Calculated properties

We ran r²SCAN on rhombohedral In$_{4}$GaPSb$_{4}$ (No. 160) and found that its atomic volume is 32.0 Å^3/atom. When trigonal BaFeZnF$_{6}$ (barium iron zinc fluoride) (No. 149) is calculated with TPSS, the highest spin magnetic moment among all atomic sites is 3.658 μ_B. When rhombohedral BaGa$_{2}$As$_{2}$O$_{7}$ (No. 155) is calculated with DD-RSH-CAM, the calculated band-gap energy is 7.18 eV. In the lab, unstrained Ni3Sn (P63/mmc) shows a volume of 12.89 Å³/atom (diffraction). When D019 Ni$_{3}$Sn ((0001) plane strained biaxially by -0.8%) is calculated with r²SCAN, the atomic volume is 12.4 Å^3/atom. We ran SCAN+rVV10 on WMo2Se2Te4 (P3m1) (-2% biaxial strain in the (0001) plane) and found that its calculated band-gap energy is 0.63 eV. When rhombohedral intermetallic Sc$_{3}$Pb$_{2}$ (No. 166) is calculated with GGA-PBEsol, the atomic volume is 25.9 Å^3/atom. We ran GGA-PBEsol on trigonal V$_{6}$Sn$_{2}$O (vanadium tin oxide) (No. 164) and found that its E$_{f}$ is -0.56 eV atom⁻¹. We ran LDA+U on DyAu3Ga2 (P6/mmm, hexagonal) (remark: doubtful: the cells may be in different spin or electronic states, so their differences needn't come from the stated change) and found that its magnetic moment is 0.85 Bohr magnetons per atom. When tetragonal CuAgZnGeS$_{4}$ (No. 82) is calculated with LDA, the atomic volume is 19.0 Å^3/atom. We ran GGA-PBEsol on tetragonal NaCuS (sodium copper sulfide) (No. 129) and found that its orientationally averaged effective hole mass (harmonic average) is 0.281 m₀, its modulus of rigidity (Hill average) is 28.67 GPa, its Hill-averaged Young's modulus is 73.08 GPa, its C11 is 109.3 GPa and its C12 is 21.50 GPa. We ran r²SCAN on rhombohedral Ba$_{2}$SrW$_{2}$O$_{9}$ (barium strontium tungsten oxide) (No. 166) (sheared by +3.38% between the [1$\bar{1}$00] and [0001] axes) and found that its calculated direct band gap is 3.152 eV. We ran revTPSS on tetragonal CsRb$_{2}$KH$_{4}$ (cesium rubidium potassium hydride) (No. 123) ((001) plane strained biaxially by -4.5%) and found that its ΔE vs. the undeformed cell is 12.70 meV per atom and its ⟨σ$_{∥}$⟩ (tension positive) is -1.720 GPa.